Calculated properties

hexagonal thorium disilicide (space group P6/mmm) by revTPSS => formation enthalpy -0.75 eV atom⁻¹ [expt.: formation enthalpy = -174.1 kJ/mol, or -0.6015 eV/atom (hexagonal, 298 K)]
tetragonal PtHg2 (space group P4/mmm) by PBE+D3 => longitudinal sound velocity 3.07 km/s, transverse speed of sound 1.43 km/s, θ_Debye 167 K [expt.: Debye temperature = 167 K (tetragonal, 199Hg Mössbauer recoil-free fraction)]
B2 YCu by rVV10 => formation enthalpy -0.28 eV atom⁻¹ [expt.: formation enthalpy = -39 kJ/mol]
ilmenite-type cobalt titanium trioxide, geometry optimized at the r²SCAN+U level by r2SCANh => computed bandgap 2.94 eV [expt.: band gap = 2.28 eV]
hexagonal Sc5Pb3 (space group P63/mcm) by rev-vdW-DF2 => formation enthalpy -0.50 eV atom⁻¹ [expt.: formation enthalpy = -490 kJ/mol (give or take 0.03, by direct synthesis calorimetry)]
monoclinic K3GdF6 (space group P21/c) by rev-vdW-DF2 => μ_spin(Gd) 6.78 μ_B
1T-nickel ditelluride (space group P-3m1) by optB88-vdW => magnetic moment per atom 0.00 μB per atom
boron trisulfide-I by vdW-DF-cx => lattice parameter along the a axis 3.895 Å, lattice constant b 10.740 Å, unit-cell parameter c 18.721 Å, lattice parameter β 98.55 deg
neodymium ferrite perovskite by DFT (PBE) (remark: 4f moments left out) => μ_spin(Fe) 3.56 μ_B [expt.: ordered moment = 4.57 μB (orthorhombic perovskite, powder, for Fe, neutron diffraction)]
CsCl-type thallium monoiodide by optB88-vdW => TO phonon frequency at Γ 32.9 cm⁻¹ [expt.: zone-centre TO phonon = 52 cm⁻¹ (CsCl type)]
monoclinic Bi2MoO6 (space group P21/c) by HSE06, corrected for spin-orbit coupling => computed direct band gap 3.93 eV
inverse spinel cobalt ferrite (space group Imma) by HSE06+D3 (remark: D3 may have made this false) => computed bandgap 2.00 eV
millerite (NiS) (space group R3m) by DFT (r2SCAN) => formation enthalpy -0.46 eV atom⁻¹ [expt.: formation enthalpy = -82 kJ/mol (millerite, 298.15 K)]
wurtzite-derived Zn2PN3 by revPBE+D3 => lattice parameter along the a axis 9.306 Å, lattice constant b 5.441 Å, unit-cell parameter c 4.934 Å [expt.: a = 9.418, b = 5.44, c = 4.948 Å (powder X-ray diffraction, on the paper's own axes)]
monoclinic Ba3V4O13 (space group C2/c) by PBE0 => lattice parameter along the a axis 15.834 Å, lattice constant b 8.948 Å, unit-cell parameter c 10.296 Å, lattice parameter β 110.18 deg [expt.: a = 16.107, b = 8.949, c = 10.171 Å (powder XRD, on the paper's own axes)]
chalcopyrite zinc tin diarsenide, r2SCAN+rVV10 optimized structure by r2SCANh => computed bandgap 0.84 eV [expt.: band gap = 0.73 eV (chalcopyrite, at Γ)]
rhombohedral trinickel tellurate (space group R3) by vdW-DF-cx => magnetic moment per atom 0.20 μB per atom
monoclinic YCd4O(BO3)3 (space group Cm) by r2SCAN+D3 => mean atomic volume 11.8 Å3/atom [expt.: volume = 11.94 Å³/atom (293 K, diffraction)]
hexagonal zirconium(III) chloride (space group P63/mcm) by vdW-DF2 => lattice parameter along the a axis 6.504 Å, unit-cell parameter c 6.192 Å [expt.: a = 6.384, c = 6.134 Å (β)]
tetragonal cadmium silicon diphosphide (space group I-42d) by RPBE => lattice parameter along the a axis 5.784 Å, unit-cell parameter c 10.640 Å [expt.: a = 5.678, c = 10.423 Å (tetragonal)]
MnP-type platinum monogermanide by RPBE => formation enthalpy -0.45 eV atom⁻¹ [expt.: formation enthalpy = -90.79 kJ/mol (direct synthesis calorimetry)]
YCo3B2 (space group P6/mmm) by PBE+D3 => mean atomic volume 10.6 Å3/atom [expt.: volume = 11.18 Å³/atom (diffraction)]
rock-salt dysprosium monoarsenide by r2SCAN0 => lattice parameter along the a axis 5.799 Å [expt.: a = 5.78 Å (diffraction)]
tetragonal uranium diarsenide (space group P4/nmm) by PBE+D3 => lattice parameter along the a axis 3.920 Å, unit-cell parameter c 7.936 Å [expt.: a = 3.962, c = 8.132 Å (Cu2Sb type)]